Al₂GaIn₂P₅ (Cm) by HSE06@PBE => computed smallest direct gap 2.241 eV
lanthanum dititanate pyrochlore, biaxial ε_∥ = +2%, (001) plane by PBE => computed smallest direct gap 2.657 eV [observed: unstrained La2Ti2O7 (monoclinic perovskite, P21): band gap 3.8 eV]
B1 caesium bromide by PBE+D3 => computed smallest direct gap 4.148 eV [observed: CsBr (CsCl type, Pm-3m): band gap 7.3 eV (mostly low-temperature values)]
Al₃AsSb₂ (P3m1), biaxial ε_∥ = +1.5%, (112̄0) plane by GW (G₀W₀@PBE) => computed smallest direct gap 0.910 eV
wurtzite MgSe (P63mc) by HSE06@PBE => computed smallest direct gap 3.571 eV [observed: MgSe (zincblende, F-43m): band gap 4.0 eV]
AlGaN₂ (P3m1), +3% axial strain in the [0001] direction by PBE => computed smallest direct gap 2.607 eV
ZrHfIn₄Si₂O₁₄ (Cm) by PBEsol => computed smallest direct gap 2.923 eV
wurtzite gallium monophosphide, biaxial ε_∥ = +4.5%, (112̄0) plane by PBEsol => computed smallest direct gap 0.838 eV [observed: GaP (P63mc): band gap 2.19 eV (nanostructure, film, 10 K, photoluminescence excitation)]
W₂InCuO₈ (C2/c), biaxial ε_∥ = +1%, (001) plane by AM05 => computed smallest direct gap 0.705 eV
AgYCs₂Cl₆ (Fm3̄m) by HSE06@PBE => computed smallest direct gap 5.949 eV
AsNbO₄ (Cmmm) by GW (G₀W₀@PBE) => computed smallest direct gap 0.962 eV
AlScN₂ (P4̄m2), fixed GaAlN₂ cell by PBE => computed smallest direct gap 2.929 eV
strontium gallium tantalate (Fm3̄m), biaxial ε_∥ = +3%, (110) plane by LDA => computed smallest direct gap 3.632 eV
AlInScN₃ (P3m1), applied [11̄00]–[0001] shear of +5.4% by r²SCAN => computed smallest direct gap 1.863 eV
hydrogen (I4/mmm), -1.2% axial strain in the [001] direction by GW (G₀W₀@LDA) => computed smallest direct gap 15.20 eV [observed: unstrained H2 (solid, P63/mmc): band gap 15.0 eV (solid molecular hydrogen)]
Ga₂In₃P₃As₂ (R3m), external pressure of 4 GPa by r2SCAN+D4 => computed smallest direct gap 0.748 eV
ZrGeSi₄N₈ (R3m) by HSE06@PBE => computed smallest direct gap 2.626 eV
Si₅P₆O₂₅ (R3̄), biaxial ε_∥ = +3.6%, (0001) plane by PBE+D3(BJ) => computed smallest direct gap 5.229 eV
Sb2S3, sheet by HSE06 => computed smallest direct gap 1.327 eV
AlInPSb (P3m1) by HSE06 => computed smallest direct gap 0.589 eV
BaHfH6 (C2/m) by r²SCAN => computed smallest direct gap 0.532 eV
bismuth scandium oxide (R3c) by LDA => computed smallest direct gap 3.144 eV
ZnCdSSe (Pmm2) by PBE0@PBE => computed smallest direct gap 2.506 eV [observed: Cd0.5Zn0.5S0.5Se0.5 (wurtzite, P63mc): band gap 2.45 eV (film, 300 K, optical transmission)]
ZrTiO4 (Cmmm) by PBE => computed smallest direct gap 2.193 eV [observed: ZrTiO4 (alloy, Pbcn): band gap 3.65 eV (diffuse reflectance at room temperature)]